DFT results

compound	symmetry	system	theory	remark	result	observed
hexagonal BaFeO3	-	Rh_Fe (site 1 of 2), substituted fraction x = 1/6	r2SCAN+rVV10	-	density of states within about 0.4 eV of the Fermi level 0.261 states/eV per atom; spin polarisation near the Fermi level -25.31 %; net spin moment of the cell 19.02 μB; largest spin moment on one atom 3.801 μB	-
Mo3Na2O16Te3	C2	-	DD-RSH-CAM	-	calculated widest gap near the Fermi level 4.874 eV; calculated gap between filled and empty levels 4.874 eV	band gap = 2.95 eV
Sn3Ge3Si8	R3m	-	r²SCAN	-	lattice constant a 4.054 Å; lattice constant c 69.72 Å	-
intermetallic Ba2Ir3AgSn4	C222	Bi_Sn (site 1 of 3), substituted fraction x = 1/12	PBEsol	-	density of states within about 0.4 eV of the Fermi level 0.666 states/eV per atom	-
intermetallic Y4Cu2ZnGa	R-3m	-	r²SCAN	-	lattice constant a 4.980 Å; lattice constant c 24.47 Å	-
orthorhombic PtSi	Pnma	Ag_Si, substituted fraction x = 1/16	MACE-MPA-0 (machine-learned potential)	-	substitution energy 1.26 eV	-
intermetallic Pt3Ni5 (110)	P4/mmm	9.4 Å thick film	r²SCAN	-	magnetic moment 0.68 μB per atom	-
CdZn4S5	Imm2	(010) surface, 9.6 Å film	SOGGA	-	electron affinity 3.85 eV	-
intermetallic Ca2In3 (100)	Fdd2	5.4 Å thick film	r²SCAN	-	work function 3.42 eV	-
MnFe3Si4 (manganese iron silicide)	R3	Ge_Si (next to 6 Fe, 1 Mn and 6 Si), substituted fraction x = 1/16	r²SCAN	-	density of states within about 0.4 eV of the Fermi level 0.514 states/eV per atom; spin polarisation near the Fermi level -53.90 %; net spin moment of the cell 21.02 μB; largest spin moment on one atom 2.413 μB	-
TiTaC (titanium tantalum carbide)	R3m	Sc_Ta (site 1 of 2), substituted fraction x = 1/8	PBEsol	-	density of states within about 0.4 eV of the Fermi level 0.619 states/eV per atom	-
RbMnP	P4/nmm	neutral P vacancy, 24-atom cell, from the pure elements	LDA	doubtful: it includes the strain energy of another functional's geometry	formation energy 3.83 eV	-
BaRuRhP2 (barium ruthenium rhodium phosphide)	I-4m2	V_P^0, 25-atom simulation cell	PBEsol	-	density of states within about 0.4 eV of the Fermi level 0.390 states/eV per atom	-
intermetallic HfNb11 (010)	Cmmm	20.9 Å thick film	AM05	-	density of states within about 0.2 eV of the Fermi level 1.469 states/eV per atom	-
Cl4Cs2I2Nb (100)	I4/mmm	7.7 Å thick film	r²SCAN	-	mean distance to the nearest neighbour 2.781 Å; distance between the film's outermost nuclei 7.163 Å; shortest distance between two atoms 2.381 Å	-
4Hb-S2Ta	-	Cd_Ta (site 2 of 2), substituted fraction x = 1/12	BEEF-vdW	-	density of states within about 0.4 eV of the Fermi level 0.479 states/eV per atom	-
La6YS8 (lanthanum yttrium sulfide)	I4/mmm	V_La^0, 30-atom simulation cell	r²SCAN	-	mean outward shift of the defect site's first shell of neighbours 0.044 Å; largest shift of a host atom 0.074 Å	-
Ti2B3	Cmcm	neutral B vacancy (site 1 of 3), 50-atom cell, B-rich	HSE06	doubtful: it includes the strain energy of another functional's geometry	formation energy 3.92 eV	-
SrCa2As2P	Amm2	-	LDA	-	density of states within about 0.4 eV of the Fermi level 0.087 states/eV per atom	-
intermetallic La2IrPd	Amm2	-	optB88-vdW	doubtful: it includes the strain energy of another functional's geometry	formation energy -0.86 eV per atom	-
InGa3AlP5 (indium gallium aluminum phosphide)	Cm	(010) slab, 5.9 Å thick film	r2SCAN+D4	-	ionization energy 5.68 eV	-
post-perovskite F3NaZn	-	V_Na^0, supercell size: 30 atoms, reference: pure elements	r²SCAN	-	formation energy 6.12 eV	-
Hg2ZnTe3 (mercury zinc telluride)	Cc	-	HSE06	-	formation energy -0.39 eV per atom	-
Cd3Hg3S4Se2	P3m1	V_Cd^0 (next to 3 S and 1 Se), supercell size: 36 atoms, reference: pure elements	LDA	doubtful: it includes the strain energy of another functional's geometry	formation energy 4.07 eV	-